Calculated properties

When tetragonal TiGe3 (titanium germanide) in I4/mmm is calculated with DFT (LDA), the atomic volume is 16.0 Å³/atom.

When MgBeZn2S4 in P3m1 is calculated with hybrid DFT (HSE06), the atomic volume is 19.2 Å³/atom.

When rhombohedral LiScAlBiO6 in R3 (uniaxial strain ε = +1.5% along [1-100]) is calculated with PET-OMat-S (machine-learned potential), the atomic volume is 11.4 Å³/atom.

We ran PET-OMat-S (machine-learned potential) on orthorhombic MnPt intermetallic in Pmma (remark: doubtful: it relaxed to a cell whose proportions differ from the given one's by over 8%) and found that its atomic volume is 15.2 Å³/atom. When MnPt (P4/mmm) is measured, the volume is 14.66 Å³/atom (diffraction).

We ran DFT (LDA) on Hg4STe3 in Cm and found that its atomic volume is 31.9 Å³/atom.

We ran rev-vdW-DF2 on rhombohedral CaCdPH in R-3m and found that its atomic volume is 19.0 Å³/atom.

We ran DFT (r2SCAN) on HfTiMoAu in P4mm and found that its atomic volume is 17.5 Å³/atom.

We ran PET-MAD-S 1.6 (machine-learned potential) on face-centered cubic Ag and found that its atomic volume is 17.5 Å³/atom. Experimentally, Ag (Fm-3m) has a volume of 17.05 Å³/atom (293 K, diffraction).

When monoclinic Sn3S2Se4 in Cm ((001) biaxial strain, ε = +1%) is calculated with r2SCAN+D3(BJ), the atomic volume is 25.5 Å³/atom.

When trigonal Li3LuAs2 (lithium lutetium arsenide) in P-3m1 is calculated with DFT (LDA), the atomic volume is 15.9 Å³/atom.

We ran r2SCAN+D3(BJ) on tetragonal AuCuIn2Te4 (gold copper indium telluride) in I-4 and found that its atomic volume is 31.2 Å³/atom.

We ran DFT-PBEsol on trigonal In2Al2NP3 in P3m1 and found that its atomic volume is 20.3 Å³/atom.

We ran DFT-PBEsol on ZrVGe in I4/mmm and found that its atomic volume is 16.5 Å³/atom.

We ran rMS-RPBEl on In3Al3NP5 in P3m1 and found that its atomic volume is 21.7 Å³/atom.

We ran DFT (LDA) on Cs3NbSe3Te in R3m and found that its atomic volume is 37.2 Å³/atom.

When orthorhombic In2Ga3P3S3 in Pmm2 is calculated with DFT (r2SCAN), the atomic volume is 23.2 Å³/atom.